{"compound": "BaPd2Cd2", "space_group": "P4/nmm", "method": "r2SCAN", "V/N [A^3/atom]": 24.4}
{"compound": "KNd2CuS4", "space_group": "Cmcm", "method": "r2SCAN", "V/N [A^3/atom]": 24.7, "measured": "volume = 24.27 Å³/atom (diffraction)"}
{"compound": "BaAg2CuTe3", "space_group": "P21/m", "method": "r2SCAN", "V/N [A^3/atom]": 27.6}
{"compound": "SrZnP2", "space_group": "I-4m2", "method": "r²SCAN+rVV10", "V/N [A^3/atom]": 20.9}
{"compound": "Ca2YOF5", "space_group": "P3m1", "method": "r2SCAN", "V/N [A^3/atom]": 13.2}
{"compound": "CsKAu", "space_group": "C2/m", "method": "r2SCAN", "V/N [A^3/atom]": 53.8}
{"compound": "NaMgSb", "space_group": "P63mc", "method": "r2SCAN", "V/N [A^3/atom]": 25.8, "measured": "NaMgSb (P4/nmm): volume = 27.57 Å³/atom (diffraction)"}
{"compound": "BaPdBi", "space_group": "P-6m2", "method": "r²SCAN+rVV10", "V/N [A^3/atom]": 31.1}
{"compound": "Sn3Te2I2", "space_group": "R-3m", "method": "r²SCAN+rVV10", "V/N [A^3/atom]": 35.5}
{"compound": "Ti2O3(C2O4)", "space_group": "C2/m", "method": "r²SCAN+rVV10", "V/N [A^3/atom]": 11.6}
{"compound": "Tl2Ge2Te3", "space_group": "C2", "method": "r²SCAN+rVV10", "V/N [A^3/atom]": 31.1}
{"compound": "Na3BaNiGe", "space_group": "P4/nmm", "method": "r2SCAN", "V/N [A^3/atom]": 32.2}
{"compound": "RbLiO", "space_group": "P21/m", "method": "r²SCAN+rVV10", "V/N [A^3/atom]": 17.1, "measured": "RbLiO (Pnma): volume = 17.11 Å³/atom (diffraction)"}
{"compound": "perovskite-type rubidium niobate", "space_group": "Amm2", "method": "r²SCAN+rVV10", "V/N [A^3/atom]": 13.5, "measured": "volume = 13.63 Å³/atom (300 K, diffraction)"}
{"compound": "CoNbTe2", "space_group": "Cmce", "method": "PBE", "V/N [A^3/atom]": 24.0, "measured": "volume = 22.05 Å³/atom (diffraction)"}
{"compound": "Ca2NiIrN2", "space_group": "I4/mmm", "method": "r²SCAN+rVV10", "V/N [A^3/atom]": 15.5}